Simulation summary

We ran LAK on SnPbSi2 in P3m1, no. 156 and found that its calculated bandgap is 0.00 eV.
We ran HSE06@PBE on chalcopyrite MgSiAs2 and found that its calculated bandgap is 1.80 eV. Measurements on it find a band gap of 1.83 eV.
When ordered SiSe1.5S0.5 in P1, no. 1 is calculated with HSE06@PBE, the calculated bandgap is 2.65 eV.
We ran PBE0@PBE on ordered W0.5Mo0.5Se2 in Pmma, no. 51 and found that its calculated bandgap is 1.88 eV. Experiment gives W0.5Mo0.5Se2 (monolayer, P63/mmc) an optical gap of 1.57 eV (monolayer, 300 K, photoluminescence).
We ran optB86b-vdW on Ni3PdSiGe3 in Pm, no. 6 and found that its calculated bandgap is 0.00 eV.
When a sheet of Sb3GaS4Te2 is calculated with HSE06, the calculated bandgap is 1.10 eV.
When ordered GaTe0.5Se0.5 in P6_3mc, no. 186 is calculated with HSE06@PBE, the calculated bandgap is 0.87 eV. In experiments on GaTe0.5Se0.5 (alloy, monoclinic, C2/m), the band gap is 1.8 eV (nanostructure, photoluminescence).
We ran HSE06@PBE on Ag2InGaSe4 in I-4, no. 82 and found that its calculated bandgap is 1.08 eV. In experiments on AgGa0.5In0.5Se2 (alloy, I-42d), the band gap is 1.4 eV (optical transmission edge).
When a two-dimensional structure of ZrSeTe in P3m1, no. 156 (4L) is calculated with optB86b-vdW, the calculated bandgap is 0.00 eV.
When a two-dimensional structure of ordered Sb2Se1.5Te1.5 in Cm, no. 8 (2L) is calculated with HSE06@PBE, the calculated bandgap is 0.61 eV. As measured, bulk Sb2Se1.5Te1.5 (alloy) has an optical gap of 0.09 eV (optical properties).
When YAlO3 (11-20) in R-3c, no. 167 (d_slab = 5.3 Å) is calculated with LDA, the calculated bandgap is 4.06 eV.
We ran r2SCAN on a (111)-cut slab of Mo (around 10 angstroms thick, outermost molybdenum swapped out for niobium) and found that its calculated bandgap is 0.00 eV.
When a two-dimensional structure of In6Te2Se3S in Cm, no. 8 (2L) is calculated with revPBE+D3(BJ), the calculated bandgap is 1.03 eV.
When a (111) film of AlCu3 (about 8 Å thick, with In for the outermost Al) is calculated with PBE, the calculated bandgap is 0.00 eV.
We ran revTPSS on a two-dimensional structure of ordered In0.5Ga0.5Se in R3m, no. 160 (1-layer slab) and found that its calculated bandgap is 1.74 eV.
When CdSn2O3 in C2/m is calculated with PBE0@PBE, the calculated bandgap is 2.50 eV.